Calculated properties

SC16 GaAs in Pa-3, +3% uniaxial strain along [001] / LDA / atomic volume 20.7 Å³/atom; vs measured: unstrained GaAs (F-43m): volume = 22.59 Å³/atom (diffraction)
Cu8Co in I4/mmm / optPBE-vdW / atomic volume 12.0 Å³/atom
YScAg2 in Fm-3m, cubic / LDA / atomic volume 20.4 Å³/atom
InAl2NP2 in Cm, monoclinic / HISS / atomic volume 17.7 Å³/atom
PtS in P42/mmc, -1.5% uniaxial strain along [100] / CHGNet 0.3.0 (machine-learned potential) / atomic volume 19.1 Å³/atom; vs measured: unstrained PtS (P42/mmc): volume = 18.36 Å³/atom (diffraction)
Ti3Mn in Immm, orthorhombic, under 6 GPa pressure / r2SCAN / atomic volume 14.6 Å³/atom
8H-ZnS in P63mc, hexagonal, under 12 GPa pressure / r2SCAN+D4 / atomic volume 17.2 Å³/atom; vs measured: ZnS (8-layer polytype, P63mc) at ambient pressure: volume = 19.71 Å³/atom (diffraction)
Zn2Cd3SSe4 in Imm2 / PET-MAD-S 1.6 (machine-learned potential) / atomic volume 25.6 Å³/atom
Pt5Au in P2/m, monoclinic / EAM (force field) / atomic volume 15.4 Å³/atom
RbZn2BO3Cl2 in R32, rhombohedral, under 1.5 GPa pressure / SevenNet-0 (machine-learned potential) / atomic volume 21.2 Å³/atom
BaSrAl4S4Se4 in C222, orthorhombic / PBEsol+D3(BJ) / atomic volume 24.6 Å³/atom
ZrCu2Ge2 in Fmmm, orthorhombic / MACE-MPA-0 (machine-learned potential) / atomic volume 15.6 Å³/atom
Hf2ZrTi3Al6 in C2/m, monoclinic / rMS-RPBEl / atomic volume 17.7 Å³/atom
Cu2CdSnSSe3 in Cm, monoclinic, uniaxially strained by +2% along [010] / LDA / atomic volume 22.5 Å³/atom
TaMoSi4C6 in P3m1, trigonal / rev-vdW-DF2 / atomic volume 11.5 Å³/atom
In5AlAs6 in P3m1, trigonal / HSE06 / atomic volume 27.5 Å³/atom